DFT results

Calculations on CsLiTa2O6 [Fm-3m] (at 2.5 GPa) with GGA-PBEsol (remark: without LO-TO splitting) yield an ω_max(Γ) of 894 cm⁻¹.
Calculations on Al₃AsP₂ [P3m1] with GFN1-xTB (tight binding) (remark: without LO-TO splitting) yield an ω_max(Γ) of 414 cm⁻¹.
Calculations on ClCuLuN [P3m1] with GGA-PBE (remark: without LO-TO splitting) yield an ω_max(Γ) of 610 cm⁻¹.
Calculations on B1 InSb (+1.5% equibiaxial strain in (001), other strain components zero) with DFT-LDA (remark: without LO-TO splitting) yield an ω_max(Γ) of 113 cm⁻¹. In experiments on unstrained InSb (zincblende, F-43m), the highest zone-centre phonon is 179.6 cm⁻¹ (300 K, polarized micro-Raman).
Calculations on CaHfLa₂Zn₄ [R-3m] with MACE-MPA-0 (machine-learned potential) (remark: without LO-TO splitting) yield an ω_max(Γ) of 153 cm⁻¹.
Calculations on ScGaZnO4 [Imma] with SevenNet-0 (machine-learned potential) (remark: without LO-TO splitting) yield an ω_max(Γ) of 629 cm⁻¹.
With SevenNet-l3i5 (machine-learned potential), we obtain for matlockite-type BaClF [P4/nmm] (remark: without LO-TO splitting) an ω_max(Γ) of 266 cm⁻¹.
With GGA-PBE, we obtain for Al₂AsGa₂P₃ [Amm2] (uniaxial strain ∥ [010]: +2.4%, transverse dimensions constant) (remark: without LO-TO splitting) an ω_max(Γ) of 403 cm⁻¹.
Calculations on rutile-type F₂Mn with GGA-PBEsol (remark: without LO-TO splitting) yield an ω_max(Γ) of 457 cm⁻¹. When it is measured, the highest zone-centre phonon is 476 cm⁻¹ (polarized Raman scattering at room temperature).
Calculations on L1₀-ordered AgAu ((100) in-plane biaxial strain of +1%) with GGA-PBE (remark: without LO-TO splitting) yield an ω_max(Γ) of 140 cm⁻¹.
Calculations on Ni₂Pd [P-3m1] with GGA-PBEsol (remark: without LO-TO splitting) yield an ω_max(Γ) of 273 cm⁻¹.
Calculations on La2Ag5Al [R-3m] with PET-OMat-S (machine-learned potential) (remark: without LO-TO splitting) yield an ω_max(Γ) of 186 cm⁻¹.
Calculations on C₅Si₄Sn [P3m1] ((0001) in-plane biaxial strain of -1.2%) with GGA-PBE (remark: without LO-TO splitting) yield an ω_max(Γ) of 915 cm⁻¹.
Calculations on C₂CrMo [R-3m] with SevenNet-0 (machine-learned potential) (remark: without LO-TO splitting) yield an ω_max(Γ) of 624 cm⁻¹.
Calculations on Ga₄InN₆Sc [Cm] with PET-OMAD-S (machine-learned potential) (remark: without LO-TO splitting) yield an ω_max(Γ) of 675 cm⁻¹.
Calculations on delta-NW [P-6m2] (in the unit cell of WC) with GGA-PBEsol (remark: without LO-TO splitting) yield an ω_max(Γ) of 470 cm⁻¹.